First-principles data

Q: What does MACE-MPA-0 (machine-learned potential) give for BaSrGa4O8 (space group P-31m, trigonal)?
A: The cell volume per atom is 15.2 Å³ per atom.

Task: estimate the GGA-PBEsol result for Cs2PdBr4 (space group I4/mmm, tetragonal).
Answer: cell volume per atom 41.0 Å³ per atom

Task: estimate the HISS result for Ni3Si (space group Fm-3m, cubic).
Answer: cell volume per atom 10.3 Å³ per atom

Q: What does GGA-PBEsol give for Zn4Al (space group Cmmm)?
A: The cell volume per atom is 16.0 Å³ per atom.

Q: What does PET-MAD-S 1.6 (machine-learned potential) give for KLiCdTe2 (space group P3m1, trigonal)?
A: The cell volume per atom is 31.8 Å³ per atom.

Q: What does r²SCAN+D3(BJ) give for VF5 (space group P4/n, tetragonal) (at 3 GPa)?
A: The cell volume per atom is 11.6 Å³ per atom.
In the lab, VF5 (Pnma) at ambient pressure shows a volume of 14.16 Å³/atom (diffraction).

Q: What does GGA-PBEsol give for La6WO12 (space group R-3, rhombohedral)?
A: The cell volume per atom is 15.6 Å³ per atom.

Task: estimate the r²SCAN+D3(BJ)-ATM result for SnPt3Te8 (space group C2/m, monoclinic).
Answer: cell volume per atom 26.8 Å³ per atom

Task: estimate the r²SCAN result for Sr2MnSeO6 (space group I4/m, tetragonal) (remark: not the ground state).
Answer: cell volume per atom 11.8 Å³ per atom

Q: What does r²SCAN+D3(BJ) give for solid hydrogen peroxide (HO) (at 4 GPa)?
A: The cell volume per atom is 6.6 Å³ per atom.
Measurements on HO (P41212) at ambient pressure find a volume of 8.24 Å³/atom (diffraction).

Task: estimate the r²SCAN result for antifluorite Mg2Si (+1% biaxial strain in the (111) plane).
Answer: cell volume per atom 21.5 Å³ per atom
When unstrained Mg2Si (Fm-3m) is measured, the volume is 21.22 Å³/atom (diffraction).

Task: estimate the PET-OMAD-S (machine-learned potential) result for Cd2Sn2S3Se (space group R3m, rhombohedral).
Answer: cell volume per atom 22.2 Å³ per atom

Q: What does rev-vdW-DF2 give for CdSnS2 (space group P4/mmm)?
A: The cell volume per atom is 23.1 Å³ per atom.

Task: estimate the HSE result for In2Ge2O7 (space group Fd-3m, cubic).
Answer: cell volume per atom 10.4 Å³ per atom
Experiment gives In2Ge2O7 (C2/m) a volume of 12.73 Å³/atom (300 K, diffraction).

Task: estimate the OFR2 result for Li2HfZnIn2 (space group I4mm).
Answer: cell volume per atom 17.6 Å³ per atom

Q: What does PET-OMat-S (machine-learned potential) give for ScPtRh2 (space group P4/mmm) (at 10 GPa)?
A: The cell volume per atom is 14.7 Å³ per atom.

Task: estimate the r²SCAN result for Co2AlGe2 (space group P-3m1, trigonal).
Answer: cell volume per atom 13.2 Å³ per atom

Q: What does vdW-DF3-opt1 give for Y2FeZnC (space group P4/mmm, tetragonal) (+1.2% uniaxial strain along [110])?
A: The cell volume per atom is 17.5 Å³ per atom.

Task: estimate the r²SCAN+SOC result for CaLa2AgAl3Ge2 (space group Amm2).
Answer: cell volume per atom 22.7 Å³ per atom

Task: estimate the r²SCAN result for Hf2ZrGa3 (space group Cmmm, orthorhombic) (+2.25% biaxial strain in the (001) plane).
Answer: cell volume per atom 18.7 Å³ per atom

Task: estimate the AM05 result for LaCoAl5 (space group P4/mmm, tetragonal) (at 3 GPa).
Answer: cell volume per atom 17.5 Å³ per atom

Q: What does B3LYP give for Cu3VS3Se (space group R3m) (+1.5% uniaxial strain along [11-20])?
A: The cell volume per atom is 22.4 Å³ per atom.

Task: estimate the r²SCAN result for BaZnGa2Al (space group I-4m2) (-2% uniaxial strain along [001]).
Answer: cell volume per atom 21.9 Å³ per atom

Task: estimate the r²SCAN+D3(BJ)-ATM result for C2N2 (space group Pbca) (at 1 GPa).
Answer: cell volume per atom 14.9 Å³ per atom